DFT results

* InN2Sc (P3m1): DFT (PBE) volume 15 Å^3/atom
* Co2Fe3Ni (P2/m): DFT (PBEsol) volume 11 Å^3/atom
* SbScSeTe2 (R3m): DFT-LDA volume 27 Å^3/atom
* HfSn2N4 (P21/m): SCAN volume 16 Å^3/atom
* MgNiO2 (R-3m): rigid-ion Morse (force field) volume 9 Å^3/atom
* LiS3Se2Y3 (P-62m): DFT-LDA volume 33 Å^3/atom
* Co4Ge2HfSi2Zr (Amm2): WC volume 14 Å^3/atom
* AgCo (P-6m2): DFT (PBE) volume 15 Å^3/atom
* Ge3La2Pd4Zn3 (P6/mmm): DFT (PBEsol) volume 18 Å^3/atom
* AuPt (P4/mmm): r2SCAN+D3(BJ) volume 16 Å^3/atom
* AgSeTl (Pnma): PET-MAD-S 1.6 (machine-learned potential) volume 25 Å^3/atom; vs expt.: volume 25.11 Å³/atom (diffraction)
* RuCoPd2Si8 (R-3m): DFT (PBE) volume 15 Å^3/atom